crystal	space group	case	functional	remark	result	lab value
GaNa$_{3}$I$_{4}$	I4/mmm	uniaxial [110] strain of +3%	r2SCAN meta-GGA	-	energy difference ΔE with respect to the unstrained lattice 1.770 meV atom⁻¹; axial stress under uniaxial loading (tensile positive) 0.591 GPa	-
ordered Mg$_{0.5}$Zn$_{0.5}$O	R3m	-	DFT (PBEsol)	-	formation enthalpy -2.04 eV per atom	-
CS14	R-3m	at 1.5 GPa	DFT-LDA	-	volume 21.0 Å³ per atom	CS14 (R-3m) at ambient pressure: volume = 25.30 Å³/atom (diffraction)
Ga$_{4}$Mn$_{3}$TiCo$_{8}$	Pm-3m	-	DFT (PBEsol)	-	lowest zone-center optical phonon frequency (negative if imaginary) 113.4 cm^-1	-
In$_{2}$AuAsS$_{2}$	I-4m2	cell parameters taken from AgIn$_{2}$AsS$_{2}$	r2SCAN meta-GGA	-	average nearest-neighbor distance 2.547 angstrom; average of the 4 shortest interatomic distances from the Au site 2.529 angstrom	-
TaTiZr$_{2}$S$_{8}$	P-3m1	-	HSE06+D3(BJ)	-	computed bandgap energy 0.00 eV	-
Pt$_{3}$Co$_{3}$MoTi	P-4m2	-	EAM (force field)	-	lowest zone-center optical phonon frequency (negative if imaginary) 91.22 cm^-1	-
CuPS$_{3}$	P4$_{2}$/mnm	under 2 GPa	GLLB-SC	-	computed bandgap energy 2.63 eV	CuPS3 (P42/mnm) at ambient pressure: band gap = 2.2 eV (298 K, UV-vis diffuse reflectance)
SnInIrCa	Cmc2$_{1}$	under 2 GPa	HSE06 hybrid DFT	-	volume 21.7 Å³ per atom	-
TaIr2	Cmcm	-	r2SCAN meta-GGA	-	electronic DOS in a window of about ±0.2 eV centered on the Fermi energy 0.549 states/eV per atom	-
VCsAs$_{2}$Se$_{7}$	C2	-	PBEsol+DMFT	-	largest paramagnetic-state d-shell local moment at long times 0.670 Bohr magnetons; maximum equal-time d-shell moment 1.923 Bohr magnetons	-
Ca2Ni4AgSb3	P-4m2	-	r2SCAN meta-GGA	-	electronic DOS in a window of about ±0.2 eV centered on the Fermi energy 0.517 states/eV per atom	-
Cu$_{2}$Ni$_{5}$Ru	P-6m2	under 2.5 GPa	DFT (PBEsol)	-	computed bandgap energy 0.00 eV	-
ilmenite-type VCuO$_{3}$	R-3	uniaxial [0001] strain of +4.5%	r2SCAN-L	-	computed bandgap energy 0.67 eV	-
Pb$_{4}$MgS$_{4}$Se	R3m	-	TPSS	-	hole effective mass (harmonic mean over directions) 0.180 m_e	-
BePb$_{3}$SSe$_{3}$	Cm	-	r2SCAN meta-GGA	-	bulk elastic modulus 27 GPa	-
Mn$_{3}$CoFe$_{4}$	P4/mmm	-	DFT (PBEsol)	doubtful	D$_{calc}$ 8.963 g/cm^3; average nearest-neighbor distance 2.437 angstrom; cell parameter a 2.440 angstrom; lattice constant c 13.91 angstrom; average of the 12 shortest interatomic distances from the Mn site 2.446 angstrom	-
NiAg5	Cmmm	-	EAM (force field)	-	volume 16.3 Å³ per atom	-
TlNiTe	C2/m	cell parameters taken from NiTlSe	vdW-DF-cx	-	electronic DOS in a window of about ±0.2 eV centered on the Fermi energy 0.377 states/eV per atom	-
TiMnAgS$_{4}$	Imma	(001) plane strained biaxially by +3%	r2SCAN meta-GGA	-	cell parameter a 7.284 angstrom; b-axis lattice constant 7.403 angstrom; lattice constant c 10.14 angstrom; D$_{calc}$ 4.117 g/cm^3; average nearest-neighbor distance 2.436 angstrom; shortest Mn nearest-neighbour distance 2.447 angstrom	-
NbTi$_{3}$Si$_{2}$	Cmmm	-	PET-OMat-S (machine-learned potential)	-	transverse acoustic velocity v$_{T}$ in polycrystalline form 4.216 km s⁻¹; θ$_{D}$ from the mean sound velocity 554.4 K	-
ordered Ta$_{0.5}$Nb$_{0.5}$Au$_{4}$Ag	P4/mmm	-	r2SCAN-L	doubtful: it includes the strain energy of another functional's geometry	formation enthalpy -0.03 eV per atom	-
WV3O8	Immm	-	r2SCAN meta-GGA	-	formation enthalpy -2.60 eV per atom	-
Zn$_{5}$MgSe$_{6}$	P3m1	-	DFT (PBEsol)	-	low-frequency dielectric constant 9.8	-